Computed values

Experiment gives unstrained NaO4I (I41/a) a refractive index of 1.743 (powder, at 589 nm, along c, grain immersion in white light). With DFT (PBEsol), we obtain for scheelite-type NaO4I [I41/a] (-0.5% biaxial strain in the (001) plane) a lowest q = 0 optical phonon frequency ν_opt (minus sign if imaginary) of 85.88 cm-1, a mean high-frequency relative permittivity of 3.372 and a directionally averaged long-wavelength refractive index of 1.836.

With HSE06 hybrid DFT, we obtain for tetragonal IrMn [P4/mmm] (+3.6% shear strain between [110] and [001]) (remark: doubtful) a strain-induced change in total energy of 6.707 meV/atom and a tangential stress of 4.104 GPa.

With HSE06 hybrid DFT, we obtain for orthorhombic ordered CdS0.6Se0.4 [Immm] an average volume per atom of 21.4 Å^3/atom.

With SevenNet-l3i5 (machine-learned potential), we obtain for monoclinic ordered Sc3Sn0.5Ge0.5Te2 [C2/m] a ΔHf of -1.03 eV per atom.

With BEEF-vdW, we obtain for monoclinic In3TiSn2O6 [C2/m] (C2/m order with 67% unlike pairs) a DOS near EF (about ±0.4 eV) of 0.218 states/eV per atom and a highest spin magnetic moment among all atomic sites of 0.733 μB.

Calculations on MoCr4Ga [F-43m] with r2SCAN+rVV10 yield an average volume per atom of 12.5 Å^3/atom.

With SCAN, we obtain for NiPbH6 [R-3m] (remark: doubtful: it includes the strain energy of another functional's geometry) a ΔHf of 0.19 eV per atom.

With r2SCAN meta-GGA, we obtain for monoclinic KHSe [P21/m] (remark: doubtful: it relaxed to a cell whose proportions differ from the given one's by over 8%) a hole conductivity effective mass (directional harmonic mean) of 0.911 m_0, a Voigt–Reuss–Hill shear modulus of 6.34 GPa, an E_Hill of 16.56 GPa, an isotropic Poisson ratio (VRH) of 0.306 and an aggregate compressional wave velocity VP of 2.977 km s⁻¹.

Calculations on cubic Mg2Sc6O [Fm-3m] (-3% biaxial strain in the (110) plane) with HSE06 hybrid DFT yield an average volume per atom of 20.0 Å^3/atom.

Calculations on cubic RhLi7 [Fm-3m] with SG4 yield an incompressibility of 28 GPa.

With OFR2, we obtain for orthorhombic Fe11Si [Cmmm] (spins ferromagnetic) an average volume per atom of 10.9 Å^3/atom.

Calculations on rhombohedral PbTl2Se2O8 [R-3m] with DFT (PBEsol) yield a computed smallest valence-to-conduction band gap at the same k-point of 3.630 eV.

Calculations on CaZn [Pm-3m] with LAK yield an average volume per atom of 25.3 Å^3/atom.

When Pd3Co (alloy, Fm-3m) is measured, the ordered moment is 2 μB (for Co, neutron diffuse scattering). With r2SCAN meta-GGA, we obtain for hexagonal Pd3Co [P63/mmc] a DOS near EF (about ±0.2 eV) of 1.049 states/eV per atom, a spin polarisation in the vicinity of the Fermi level of -74.50 % and a highest spin magnetic moment among all atomic sites of 2.279 μB.

Calculations on orthorhombic SrCu3InS4 [Ama2] with PET-OMat-S (machine-learned potential) yield an incompressibility of 58 GPa.

With LAK, we obtain for monoclinic CoPd2 [C2/m] (spins ferromagnetic) a computed band gap of 0.00 eV.